At the r²SCAN level, a (100) film of Sc5SbSe5 (approximately 12 Å thick, indexed in the ordered unit cell, with Al on the outermost Sc sites) shows a density of states within about 0.2 eV of the Fermi level of 0.218 states/eV per atom.
At the r2SCAN+D3(BJ) level, a sheet of Zr3VTe8 (R-3m) (N = 2 layers) (remark: doubtful: the cells may be in different spin or electronic states, so their differences needn't come from the stated change) shows a spin polarisation near the Fermi level of 65.10 % and a largest spin moment on one atom of 1.984 μB.
At the r²SCAN level, BaRh3Zn2 (P6/mmm) shows a calculated band gap of 0.00 eV.
At the GGA-PBEsol level, Li6AsSb(11-20) (P-6m2) (film thickness 4.5 Å) shows an electron affinity of 2.47 eV.
At the PBE0 level, Cs5CuO2Te (P4/mmm) shows a calculated widest gap near the Fermi level of 2.656 eV and a calculated gap between filled and empty levels of 2.656 eV.
According to HSE, Ga2AlB2As5(11-20) (R3m) (film thickness 3.7 Å) (remark: doubtful: it includes the strain energy of another functional's geometry) has a surface energy of 0.42 J/m².
According to GGA-PBEsol, Pb2SeTe(100) (I41/amd) (film thickness 12.6 Å) has a calculated smallest direct gap of 0.720 eV. Experimentally, bulk PbSe0.5Te0.5 (alloy, Fm-3m) has a band gap of 0.3 eV (300 K, optical gap).
According to SCAN+rVV10, a C_As center (site 6 of 6) in GaAl3B2As6 (P3m1) (1 out of 18) has a calculated widest gap near the Fermi level of 0.650 eV and a calculated gap between filled and empty levels of 0.000 eV.
At the r2SCAN+D4 level, Cd2Hg2STe3 (Cm) shows a calculated gap between filled and empty levels of 0.000 eV.
According to r²SCAN, Fe2Pd12ZnHg (I4/mmm) has a volume of 14.9 Å³ per atom.
According to GGA-PBEsol, SrCa5Mg4(110) (P4/mmm) (film thickness 11.1 Å) has a work function of 3.04 eV.
According to HSE06+D3(BJ), a neutral S_Te center (site 4 of 4) in Hf4SSe3Te4 (Pm) (24-site supercell, all Δμ = 0 relative to the elemental phases) (remark: doubtful: it includes the strain energy of another functional's geometry) has a formation energy of -1.09 eV.
At the r2SCAN+D3(BJ) level, a sheet of Hf3TiTe8 (R-3m) (1 layer thick) (remark: doubtful) shows a density of states within about 0.2 eV of the Fermi level of 0.212 states/eV per atom.
At the HSE level, the (11-20) surface of dhcp FeH (P63/mmc) (5.2 Å film) (remark: doubtful: it includes the strain energy of another functional's geometry) shows a surface energy of 1.17 J/m².
According to BLYP, Te substituting for Se (next to 1 Ca and 3 Mo) in CaMo6Se8 (R-3) (1 in 16) has a density of states within about 0.4 eV of the Fermi level of 0.400 states/eV per atom.
At the GGA-PBEsol level, Sr2RuPt3Ge4 (P-4m2) shows a density of states within about 0.4 eV of the Fermi level of 0.429 states/eV per atom.
According to r2SCAN+rVV10, a Cl_O center (site 2 of 2) in ReO2F3 (P21/c) (1 out of 16) has a lattice constant a of 5.437 Å, a lattice constant b of 4.895 Å, a lattice constant c of 12.46 Å, a mean distance from the doped site to its nearest neighbour of 2.204 Å and a change in volume per atom of 4.190 %.
According to SevenNet-0 (machine-learned potential), HfNbInC (P-3m1) has a shear modulus (Hill average) of 43.65 GPa, a Young's modulus (Hill average) of 118.1 GPa, an elastic constant C11 of 200.2 GPa, an elastic constant C12 of 98.99 GPa, an elastic constant C13 of 102.5 GPa and an elastic constant C33 of 193.8 GPa.
According to GGA-PBEsol, a Sc_Al center in paraelectric BaAl2O4 (1 out of 12) has a substitution energy of -0.19 eV.
According to optB88-vdW, LaPdSb2(100) (P4/nmm) (film thickness 6.7 Å) has a work function of 4.01 eV.
At the GGA-PBEsol level, MnFeSi(10-10) (P-62m) (film thickness 10.9 Å) shows a work function of 4.65 eV.
According to r2SCAN+SOC, a neutral Al_i center in LaAg2Al3 (P6/mmm) (36-site supercell, all Δμ = 0 relative to the elemental phases) (remark: doubtful: it includes the strain energy of another functional's geometry) has a formation energy of 1.92 eV.
According to HISS, vanadium replacing Ge in CdGeP2 chalcopyrite (1 out of 8) has a calculated widest gap near the Fermi level of 1.355 eV, a calculated gap between filled and empty levels of 1.355 eV, a net spin moment of the cell of 1 μB and a largest spin moment on one atom of 1.223 μB. Experimentally, undoped CdGeP2 (I-42d) has a band gap of 1.8 eV.
At the r²SCAN level, Co2ZrGe2(100) (I4/mmm) (film thickness 7.5 Å) shows a work function of 4.48 eV.
According to MS-PBEl, Sr2Au(001) (Pnnm) (film thickness 11.2 Å) has a calculated band gap of 0.00 eV.
At the GGA-PBEsol level, a Zr_Au center in β-Ti3Au (1 out of 8) shows a density of states within about 0.4 eV of the Fermi level of 1.197 states/eV per atom.
According to SOGGA, Ag2Au2Sn (Cm) has a calculated band gap of 0.00 eV.
At the GGA-PBEsol level, a Lu_Ti center in baddeleyite TiO2 (1 out of 8) (remark: doubtful) shows a net spin moment of the cell of 0.095 μB and a largest spin moment on one atom of 0.014 μB.
At the r²SCAN level, an In_Sn center in Sc3RuCo2Sn3 (P-62m) (1 out of 9) shows a lattice constant a of 7.457 Å, a lattice constant c of 3.403 Å, a mean distance from the doped site to its 12 nearest neighbours of 3.008 Å and a change in volume per atom of 0.745 %.
At the HISS level, In4NP3(11-20) (P3m1) (film thickness 6.0 Å) shows a calculated band gap of 2.00 eV.
According to GGA-PBEsol, CoNiIn12 (I4/mmm) has a formation energy of 0.02 eV per atom.
At the r²SCAN level, a neutral V_O center (next to 1 Pd) in KGdPdO3 (C2/m) (supercell size: 36 atoms) shows a net spin moment of the cell of 42 μB and a largest spin moment on one atom of 6.749 μB.